First-principles data

DFT-PBEsol gives Ti₃Ru₃Ir₂RhAl₃ [Imm2] a formation energy per atom of -1.0 eV per atom.
DFT-HSE06 gives ordered Ge₀.₆₂₅Si₀.₃₇₅ [Cm] (biaxially strained by -2% in the (010) plane) (remark: without LO-TO splitting) a highest Γ-point phonon frequency of 434 cm-1.
DSH predicts that CsAuZnTeSe [C2/m] has a calculated E_gap of 3.4 eV.
r2SCAN+D3(BJ)-ATM gives Hf₂Cu₃Ga [R-3m] a formation energy per atom of -0.3 eV per atom.
DFT-r2SCAN gives MoIr₂Ga [P4/mmm] a calculated E_gap of 0.0 eV.
DFT (LDA) gives Mn₃CdN [Pm-3m] (remark: not the ground state) a calculated E_gap of 0.0 eV.
DFT-PBEsol predicts that HfTiN2 [I41/amd] has a C33 of 598.8 GPa, a C44 of 142.2 GPa, a Poisson's ratio ν_H in the Hill approximation of 0.239, a longitudinal sound speed in the polycrystalline material of 7.194 km/s, a v_t (polycrystal) of 4.215 km/s and a Θ_D (elastic) of 636.3 K.
PET-OMAD-S (machine-learned potential) gives In4PSb3 [R3m] (-4.5% biaxial strain in the (0001) plane, other dimensions held) (remark: without LO-TO splitting) a highest Γ-point phonon frequency of 319 cm-1.
DFT-HSE06 predicts that VSi₂ [Fddd] (-1.5% equibiaxial strain in (100), other strain components zero) has a calculated E_gap of 0.0 eV. In experiments on unstrained VSi2 (P6222), the band gap is 0 eV (a metal, no gap).
DFT-r2SCAN gives ordered In₀.₂₅Ga₀.₇₅As₀.₅Sb₀.₅ [R3m] a calculated E_gap of 0.0 eV.
DFT-PBEsol gives SrLa₂Hg₃ [P4/mmm] a volume per atom of 29 Å³ per atom.
DFT-HSE06 gives Pd₂Ag₂Al [I4/mmm] (+1.5% shear, axes [100] and [001]) a calculated E_gap of 0.0 eV.
AM05 predicts that SrAg₅ [F-43m] has a DOS within ~0.2 eV of E_F of 0.463 states/eV per atom.
SCAN gives Pb₂SnS₂Te [P-3m1] (uniaxial strain ∥ [0001]: -1.2%) a volume per atom of 28 Å³ per atom.
PBEsol+DMFT gives Nb₆InSn [Pm-3] a calculated E_gap of 0.0 eV.
MACE-MPA-0 (machine-learned potential) gives MoSi₃C₄ [P3m1] a wavenumber of the lowest-lying optical phonon at the Brillouin zone centre (negative if imaginary) of 113.3 cm-1.
DFT-r2SCAN predicts that Tl₂PdCl₃Br [Amm2] has a calculated E_gap of 1.1 eV.
DFT-PBEsol gives VZn7 [Fm-3m] an electron-phonon resistivity at 300 K of 12 μΩ-cm.
DFT-PBEsol gives ordered BaTe₀.₂₅Se₀.₇₅ [R-3m] a static relative permittivity of 14.
GW (G₀W₀@HSE06) predicts that LaBS3 [C2/m] has a calculated direct gap E_g,dir of 3.363 eV. In the lab, LaBS3 (Pna21) shows a band gap of 2.9 eV (powder, diffuse reflectance).
DFT-PBEsol predicts that CsAu [Cmcm] has a formation energy per atom of -0.2 eV per atom.
DFT-HSE06 gives ordered MgHf₀.₅Zr₁.₅In₃ [I4mm] (at 3 gigapascals) a calculated E_gap of 0.0 eV.
DFT-r2SCAN predicts that Sn3CSi [R3m] has a volume per atom of 24 Å³ per atom.
DFT-PBEsol gives In2Ga2As3Sb [P3m1] (+1.6% uniaxial strain along [1-100]) a calculated E_gap of 0.0 eV.